Simulation summary

compound, space group, case, functional, result, experiment
Tb2Ni2Sn, P4/mbm, "(100) surface, 3.6 Å film", DFT-PBEsol, average distance from each atom to its closest neighbor 2.503 Å; height difference between the highest and lowest nuclei in the film 2.648 Å; minimum distance between any two atoms 2.419 Å, -
ordered W₀.₅Mo₁.₅CuAl₅, #65, "neutral Al-on-Mo antisite (AlMo) (next to 12 Al), 32-atom host supercell", r2SCAN+SOC, electronic DOS in a window of about ±0.4 eV centered on the Fermi energy 0.252 states/eV per atom, -
Pd₅Cu₄ intermetallic, #139, "(110) surface, film thickness 22.7 Å", DFT (r2SCAN), WF 4.97 eV, -
Sc₆Pd₄CuAg intermetallic, #139, -, DFT (r2SCAN), ΔHf -0.71 eV per atom, -
Cu₂HgSiS₄, #121, -, DFT (r2SCAN), bulk elastic modulus 81 GPa, -
CrPt7, Fm-3m, "Fe substituting for Pt (next to 12 Pt), 14.3% Fe", mBEEF, electronic DOS in a window of about ±0.4 eV centered on the Fermi energy 0.889 states/eV per atom; DOS spin polarization near EF 15.45 %; net spin magnetic moment per cell 7.621 μ_B; maximum local spin moment 3.547 μ_B, -
PdCu₈ intermetallic, #139, "(100) surface, film thickness 7.6 Å", SevenNet-0 (machine-learned potential), surface energy per unit area 1.55 J/m2, -
InGa4N5, Cm, -, PBE0-1/3, computed widest band gap in the vicinity of the Fermi level 3.657 eV; computed gap between the highest occupied and lowest unoccupied levels 3.657 eV, "InGa4N5 (alloy, P63mc): band gap 2.66 eV (film, 45 nm, band-edge photoluminescence peak)"
Hf₄Zr₄Ir₄CoNi₃, #215, -, r2SCAN+rVV10, computed electronic band gap 0.00 eV, -
La₂NiGa₆ intermetallic, #225, -, DFT-PBEsol, electronic DOS in a window of about ±0.2 eV centered on the Fermi energy 0.324 states/eV per atom; shear modulus (VRH average) 43.47 GPa; isotropic Young's modulus in the Voigt–Reuss–Hill (VRH) scheme 111.7 GPa; C11 168.0 GPa; C12 45.59 GPa; C44 34.48 GPa, -
YS2, P-1, -, M06-SX, computed electronic band gap 3.16 eV, -
HfSn₃S₆Se₂, #156, -, vdW-DF2, computed widest band gap in the vicinity of the Fermi level 0.504 eV; computed gap between the highest occupied and lowest unoccupied levels 0.504 eV, -